Computed values

* ScGaN2 in P3m1, no. 156, +2% biaxial strain in the (0001) plane: PBEsol on HSE06 bands + spin-orbit coupling 300 K electron mobility averaged over x, y and z 557.6 cm²/Vs, 300 K electron mobility averaged within the strain plane 700.2 cm²/Vs, out-of-plane electron mobility at 300 K under in-plane strain 272.5 cm²/Vs, directionally averaged hole mobility at 300 K 12.11 cm²/Vs, mean in-plane hole mobility at 300 K (plane of strain) 5.772 cm²/Vs, hole mobility perpendicular to the strained plane at 300 K 24.80 cm²/Vs
* beta-Sn in I41/amd: r2SCAN theoretical band gap Eg 0.0 eV; vs experiment: band gap = 0 eV (a metal, no gap)
* tr3-CaSi2, at 4 GPa: optB88-vdW mean density of states in a window of roughly ±0.2 eV centred on EF 0.208 states/eV per atom, mean Fermi velocity ⟨vF⟩ 4.132 10⁵ m/s, orientationally averaged unscreened plasma frequency 2.281 eV, unscreened plasma frequency along c 2.831 eV, directionally averaged resistivity–mean free path product 48.51 10⁻¹⁶ Ω m², ab-plane ρ × λ 56.74 10⁻¹⁶ Ω m²
* rock salt CaS in Fm-3m, no. 225, +0.8% biaxial strain in the (111) plane: PBEsol cell volume per atom 23 Å³ per atom; vs experiment: unstrained CaS (Fm-3m): volume = 23.03 Å³/atom (diffraction)
* bct In, +0.5% biaxial strain in the (110) plane: PBE theoretical band gap Eg 0.0 eV; vs experiment: unstrained In (I4/mmm): band gap = 0 eV (a metal, no gap)
* cubic Mg2Ge: SCAN cell volume per atom 21 Å³ per atom
* InB3N4 in P-43m, no. 215, +0.75% biaxial strain in the (001) plane: r2SCAN electron band mass 0.84 m_0
* NaZnSb in P4/nmm: PET-OMAD-S (machine-learned potential) cell volume per atom 24 Å³ per atom; vs experiment: volume = 24.61 Å³/atom (diffraction)